Compound	Space group	System	Theory	Remark	Volume [A^3/atom]	lab value
NiPt3Se4	R3m, rhombohedral	-	rev-vdW-DF2	-	19.0	-
zircon-type ZrSiO4	-	under uniaxial strain of +1.5% in the [001] direction	rigid-ion Morse (force field)	-	11.0	unstrained ZrSiO4 (I41/amd): volume 10.90 Å³/atom (diffraction)
β-zinc diphosphide	P21/c, monoclinic	-	DFT (r2SCAN)	-	19.6	ZnP2 (P41212): volume 19.99 Å³/atom (diffraction)
Ga2AlP3	Cc, monoclinic	-	PET-OMAD-S (machine-learned potential)	-	20.2	-
C3Si	P-4m2, tetragonal	-	DFT (PBEsol)	-	7.9	-
AgPd	P3m1	-2.4% biaxial strain in the (11-20) plane	PET-OMat-S (machine-learned potential)	-	16.1	-
α-gallium(III) oxide	-	(0001) biaxial strain, ε = +1.2%	PET-OMat-S (machine-learned potential)	-	10.3	unstrained Ga2O3 (C2/m): volume 10.44 Å³/atom (273 K, diffraction)
Ir3O8	Cmmm	-	DFT (LDA)	-	11.0	-
PrGa2Al2	I4/mmm	-	SevenNet-0 (machine-learned potential)	-	20.3	-
In2PAs	Cm, monoclinic	under uniaxial strain of -2% in the [100] direction	MACE-MPA-0 (machine-learned potential)	-	27.9	-
RuCo11	Pmm2	-1% biaxial strain in the (001) plane	DFT (PBE)	-	11.0	-
Ga4TeSe2S	P3m1, trigonal	-	vdW-DF-cx	-	25.0	-
Hf2WNbO8	Cm, monoclinic	-	r2SCAN+D3(BJ)-ATM	-	12.9	-
In2NCl	R3m, rhombohedral	-	PET-OMAD-S+D3(BJ) (machine-learned potential)	-	20.8	-
CsCl-type ruthenium aluminide	-	(001) biaxial strain, ε = +1.5%	CHGNet 0.3.0 (machine-learned potential)	-	13.6	unstrained RuAl (Pm-3m): volume 13.39 Å³/atom (diffraction)
Li3AuCl4	I4/mmm	-	PET-OMat-S (machine-learned potential)	-	19.1	-
NiSi (nickel monosilicide)	Pmmn, orthorhombic	4 GPa	DFT (PBEsol)	-	11.0	NiSi (Pnma) at ambient pressure: volume 12.10 Å³/atom (diffraction)
Ga2PdPt	P4/mmm, tetragonal	-	PET-OMat-S (machine-learned potential)	-	15.3	-
Sn2GePb	Pmm2, orthorhombic	-	PBE+D3(BJ)	-	33.9	-
Ir2GeSi2	I4/mmm, tetragonal	-	DFT (r2SCAN)	-	16.0	-
TiHf2SiO8	I-4m2, tetragonal	-	SevenNet-0 (machine-learned potential)	-	11.7	-
MgCoO2	P4/mmm	-	DFT (PBEsol)	-	9.5	-
zinc-blende CdTe	F-43m	-	DFT (r2SCAN)	-	35.0	volume 34.01 Å³/atom (diffraction)
CuAl	R-3m	-	SevenNet-0 (machine-learned potential)	-	13.7	CuAl (C2/m): volume 14.03 Å³/atom (diffraction)
Cu2MnLa	P4/mmm, tetragonal	-	PET-OMat-S (machine-learned potential)	not the ground state	18.1	-
BiTiO3	Pm-3m	at 4 GPa	DFT (PBE)	-	12.2	-
CsGeCl3 (cesium germanium trichloride)	R3m, rhombohedral	-	PET-OMAD-S (machine-learned potential)	-	29.8	-
rutile TiO2	P42/mnm	at 5 GPa	DFT (PBEsol)	-	10.2	TiO2 (P42/mnm) at ambient pressure: volume 10.40 Å³/atom (diffraction)
TaLi7O6	R3, rhombohedral	-	DFT (PBEsol)	-	9.2	-
NiSb2 (nickel diantimonide)	Pnnm, orthorhombic	-	rev-vdW-DF2	-	22.1	volume 19.00 Å³/atom (diffraction)
InRu6La2Si3	Pmm2, orthorhombic	under uniaxial strain of -1.5% in the [001] direction	MACE-MPA-0 (machine-learned potential)	doubtful: it relaxed to a cell whose proportions differ from the given one's by over 8%	18.2	-
NbTi	I41/amd, tetragonal	-	DFT (PBEsol)	-	16.9	-